Calculated properties

GGA-PBE gives tau-manganese aluminum (#123) an incompressibility of 131 GPa.
GGA-PBE gives monoclinic AlIn5N6 (#8) a formation energy of -0.25 eV per atom.
GGA-PBE gives 4H-zinc sulfide (initialized in form 2 of P63mc) a static k value of 9.3. Experiment gives ZnS (F-43m) a static permittivity of 8.9 (300 K, oscillator fit to infrared reflectivity).
GGA-PBE predicts that rhombohedral CuTa (#166) has a volume of 15.7 Å3/atom.
r²SCAN+D3(BJ) predicts that hexagonal close-packed tin has a density of states at the Fermi level of 0.480 states/eV per atom, a mean Fermi velocity ⟨vF⟩ of 13.56 10⁵ m/s and a ΔE vs. the cubic diamond phase of 209.7 meV/atom.
DFT-LDA predicts that monoclinic Ni3PtGe2Si2 (#6) (-0.5% [010] uniaxial strain) has a calculated electronic band gap of 0.00 eV.
GGA-PBEsol gives ScInAl2Se6 (R3) a volume of 22.4 Å3/atom.
RPBE+D3 predicts that trigonal AlIn5P6 (#156) (remark: doubtful: it includes the strain energy of another functional's geometry) has a formation energy of -0.32 eV per atom.
SevenNet-0 (machine-learned potential) gives monoclinic Cd7SSe2Te4 (#8) ((001) plane strained biaxially by +1.6%, remaining dimensions unchanged) an E_strained − E_unstrained of 3.910 meV/atom and a mean in-plane stress σ∥ (positive = tensile) of 1.158 GPa.
GGA-PBEsol gives orthorhombic Cu7Ag2NiPt2 (#47) (under 4 GPa) a distance from silver to the furthest atom in its first coordination sphere of 2.721 Å and a volumetric change of -2.096 %.
GGA-PBEsol gives HfZr2N3 (P-3m1) (-3% biaxial strain in the (0001) plane, other dimensions held) a ⟨dNN⟩ of 2.208 Å, a minimum first-shell coordination distance d_min of N of 2.194 Å and a distance from nitrogen to the furthest atom in its first coordination sphere of 2.250 Å.
PBE0+D3(BJ)-ATM predicts that anatase-type tin dioxide has a calculated electronic band gap of 3.97 eV. In the lab, SnO2 (P42/mnm) shows a band gap of 3.5 eV (n-type electrode).